Simulation summary

Crystal  Symmetry  System  Functional  Remark  Result  experiment
Cs3Bi2I6Cl3  P-3m1  -  SCAN  -  length of lattice vector a 8.300 angstrom; c lattice constant 10.063 angstrom  a = 8.244, c = 10.034 Å (trigonal layered <111> halide perovskite, 300 K, synchrotron powder XRD refinement)
BaZnP2O7  P-1  -  revPBE+D3  -  average volume per atom 13.1 Å^3/atom  volume = 13.01 Å³/atom (diffraction)
Nb2SnC MAX phase  P63/mmc  -  vdW-DF3-opt2  -  isotropic shear modulus 84.6 GPa; aggregate Young's modulus 218 GPa; ν (polycrystalline) 0.287; single-crystal elastic constant C11 264 GPa; single-crystal elastic constant C12 104 GPa; single-crystal elastic constant C13 133 GPa  Young's modulus = 216 GPa (211 MAX phase)
corundum-type V2O3  -  -  PBE+U  -  speed of sound for longitudinal waves 8.09 km s⁻¹; transverse elastic wave velocity 4.27 km s⁻¹; θ_D 649 K  longitudinal speed of sound = 7.517 km/s (α-Al2O3 type (trigonal), single crystal, 273 K, Hill average, ultrasonic pulse), transverse speed of sound = 4.058 km/s (α-Al2O3 type (trigonal), single crystal, 273 K, Hill average, ultrasonic pulse), Debye temperature = 621.3 K (α-Al2O3 type (trigonal), single crystal, 273 K, from elastic constants, from Hill average moduli, ultrasonic pulse)
InN  -  -  HSEsol  of the electrons alone, at long wavelengths  n 2.67; birefringence Δn 0.0348  refractive index = 2.56 (wurtzite, at 589 nm)
Ba2BiFeS5  Pnma  -  HSE06  -  length of lattice vector a 12.219 angstrom; lattice parameter b 8.903 angstrom; c lattice constant 9.037 angstrom  a = 12.121, b = 8.913, c = 8.837 Å (293 K, diffraction, on the paper's own axes)
Na7Co2O6  C2/c  on the r2SCAN structure  HSE06  -  calculated smallest valence-to-conduction band separation at the same k-point 1.54 eV  -
C15 TaCo2  Fd-3m  -  OFR2  -  total magnetic moment per atom 0.22 μ_B/atom  -
beta-BeI2  -  -  PBEsol  -  average volume per atom 33.8 Å^3/atom  volume = 33.01 Å³/atom (diffraction)
Cs2HgSn3Se8  P212121  -  r2SCANh  -  calculated E_g 2.13 eV  band gap = 1.96 eV (orthorhombic)
defect chalcopyrite HgGa2S4  -  -  revPBE+D3  -  formation enthalpy -0.59 eV/atom  -
TlCl  Pm-3m  -  r2SCAN+rVV10, corrected for spin-orbit coupling  -  formation enthalpy -1.12 eV/atom  formation enthalpy = -204.1 kJ/mol (298 K)
Zn2GeO4  R-3  -  LAK  -  average volume per atom 13.7 Å^3/atom  volume = 13.41 Å³/atom (diffraction)
CsYZnSe3  Cmcm  -  r2SCAN  -  length of lattice vector a 4.157 angstrom; lattice parameter b 16.058 angstrom; c lattice constant 10.980 angstrom  a = 4.141, b = 15.815, c = 10.928 Å (153 K, diffraction, on the paper's own axes)
beta-SeCl4  -  -  PBEsol  -  average volume per atom 30.1 Å^3/atom  volume = 27.18 Å³/atom (diffraction)
CrSb2  Pnnm  -  PBE0  -  θ_D 291 K  Debye temperature = 291.1 K (single crystal, calorimetric, T^3 fit of low-temperature heat capacity)